Simulation summary

crystal  symmetry  system  functional  remark  theoretical energy gap [eV]  lab value
monoclinic SnSi5Ge6  No. 8  +2.4% [100] uniaxial strain  HSE06@PBE  -  0.7  -
MgO  -  -  GW (G₀W₀@PBE)  -  6.8  band gap 7.8 eV (magnesia)
Zn2NBr  -  sheet, +2% equibiaxial in-plane strain  HSE06@PBE  -  1.8  -
orthorhombic AlB3N2P2  No. 25  -  r2SCAN0  -  1.8  -
hexagonal Re  No. 194  +2% [0001] uniaxial strain  r2SCAN  -  0.0  unstrained Re (phase not stated): band gap 0 eV (a metal, no gap)
O3-type NaCoO2  -  ε = +2.4% along [1-100], all other strain components zero  r2SCAN  -  1.6  -
rhombohedral MgZnSi2O6  No. 146  -  LDA  -  5.0  -
orthorhombic MnTe  No. 36  -0.75% [010] uniaxial strain  HSEsol  -  2.9  unstrained MnTe (NiAs type, P63/mmc): band gap 1.3 eV (bulk crystal)
tetragonal SnZnO2  No. 99  -  LDA  -  1.4  -
GaSb  -  -  PBE  doubtful: so small a gap may close between the k-points  0.0  band gap 0.73 eV (zincblende, 300 K)
monoclinic CuZnO2  No. 8  external pressure of 12 GPa  HSE06  -  0.0  -
orthorhombic SnGe2SeTe2  No. 44  ε_biax = +3.6% in the (001) plane  PBE  doubtful: the gap is so narrow that the bands may be crossed or inverted  0.0  -
cubic La3TlC  No. 221  -  PBE  -  0.0  -
monoclinic TiGeSiO6  No. 3  -3% [010] uniaxial strain  LDA  -  4.3  -
3R-MoS2  No. 160  ε_biax = +2.25% in the (0001) plane  GW (G₀W₀@PBE)  -  1.0  -
trigonal Ga4SeS3  No. 156  ε_biax = -1.6% in the (0001) plane  PBE0@PBE  -  2.9  -
perovskite-type RbNbO3  No. 38  +2% biaxial strain parallel to (001), zero out-of-plane strain  PBEsol  -  2.2  -
rhombohedral AgCu3O2  No. 166  external pressure of 16 GPa  B3LYP  -  2.2  -
Pd2Si  P63/mmc  at 3 GPa  LAK  -  0.0  Pd2Si (P-62m) at ambient pressure: band gap 0 eV (a metal, no gap)
cubic GaY3N4  No. 215  -  GW (G₀W₀@PBEsol)  -  1.2  -
rhombohedral KVTe2  No. 160  -  vdW-DF2  -  0.0  -
rhombohedral AgCuCl2  No. 166  external pressure of 8 GPa  r2SCAN  -  0.7  -
ScAlPAs  Pmn21  on the lattice of InAlPAs  B3LYP  -  2.7  -
In4PAs3  Amm2  -  PBEsol+SOC  -  0.0  -
In3GaP3Sb  Pmm2  +3.38% shear strain between [001] and [100]  WC  -  0.0  -
hexagonal EuIn2As2  No. 194  -  PBEsol  -  0.0  EuIn2As2 (P63/mmc): band gap 0.1 eV (doped, infrared interband onset)
TiMoN2  P63/mmc  -  PBEsol  -  0.0  -
orthorhombic Ge3Si3N8  No. 44  ε_biax = +3% in the (001) plane  PBE0@PBE  -  3.8  -
orthorhombic CoP  No. 62  -  LDA (VWN)  -  0.0  -
NiHfF6  Fm-3m  -  B3LYP  -  6.1  -
InSn  Cmme  -1.5% biaxial strain in the (100) plane  PBEsol  -  0.0  unstrained InSn (phase not stated): band gap 0 eV (a metal, no gap)
wurtzite ZnS  -  +1.2% [11-20]/[1-100] shear strain  PBE0@PBE  -  3.9  unstrained ZnS (2H, P63mc): band gap 3.91 eV (2 K, gap at Gamma)